First-principles data

We ran GGA-PBEsol on Sb<sub>2</sub>WO<sub>6</sub> [Aea2] and found that its maximum first-shell bond length around antimony is 2.309 angstrom.

When LaNbO<sub>4</sub> [I4<sub>1</sub>/a] (at 9 gigapascals) is calculated with r2SCANh, the calculated direct band gap is 5.619 eV. In experiments on LaNbO4 (monoclinic fergusonite, C2/c) at ambient pressure, the band gap is 4.35 eV (powder, UV-vis diffuse reflectance).

When GeC [P3m1] (-4.5% (0001) biaxial strain, out-of-plane dimension fixed) is calculated with r²SCAN, the calculated energy gap is 1.93 eV.

We ran GGA-PBE on In<sub>4</sub>N<sub>3</sub>As [Pmm2] and found that its formation energy per atom is 0.14 eV/atom.

When Ga4P2AsSb [I-4] (+1.6% biaxial strain in the (110) plane, other dimensions held) is calculated with PET-MAD-S 1.6+D3(BJ) (machine-learned potential), the E<sub>strain</sub> is 6.117 meV per atom and the average in-plane normal stress (+ tensile, − compressive) is 2.571 GPa.

We ran r²SCAN on CrNb<sub>2</sub>CN<sub>2</sub> [Imm2] and found that its density of electronic states g(E) within roughly 0.2 eV on either side of the Fermi level is 0.404 states/eV per atom, its spin polarization near E<sub>F</sub> is 21.96 % and its maximum local spin moment is 2.504 μB.

We ran r²SCAN on Ti<sub>5</sub>CN<sub>4</sub> [I4/m] ((001)-plane biaxial strain: -0.8%) and found that its ε<sub>zz</sub> (z normal to the (001) plane) is 0.426 %.

When ordered CdS<sub>0.6</sub>Se<sub>0.4</sub> [R3m] (at 8 gigapascals) is calculated with GGA-PBEsol, the relative volume variation is -10.25 %.

We ran r2SCAN+D3(BJ) on InTe [P6<sub>3</sub>/mmc] and found that its V/N is 30.0 Å3/atom. When InTe (Fm-3m) is measured, the volume is 29.22 Å³/atom (diffraction).

When ordered In<sub>0.5</sub>Ga<sub>0.5</sub>AlSe<sub>3</sub> [R3] is calculated with PBE+D3, the calculated direct band gap is 0.365 eV.

When a sheet of BiPSeTe2 is calculated with LDA (remark: doubtful), the EA is 4.63 eV.

When L10 NiZn [P4/mmm] is calculated with PET-OMAD-S (machine-learned potential), the min. optical phonon freq. at Γ (imag. as negative) is 219.8 cm^-1.

We ran WC on ordered AgCuSe<sub>0.5</sub>Te<sub>0.5</sub> [P4mm] and found that its formation energy per atom is -0.01 eV/atom.

When Ga<sub>5</sub>AlSb<sub>6</sub> [Cm] is calculated with GGA-PBEsol (remark: doubtful: the gap is so narrow that the bands may be inverted), the average electron effective mass is 0.02 m_e.

When PbAs<sub>2</sub>S<sub>4</sub> [Pnma] (at 3 gigapascals) is calculated with mBJ, the average electron effective mass is 0.34 m_e.

When KInTe<sub>2</sub> [I4/mcm] (+4.5% (110) biaxial strain, out-of-plane dimension fixed) is calculated with PET-MAD-S 1.6 (machine-learned potential), the E<sub>strain</sub> is 20.62 meV per atom and the average in-plane normal stress (+ tensile, − compressive) is 1.905 GPa.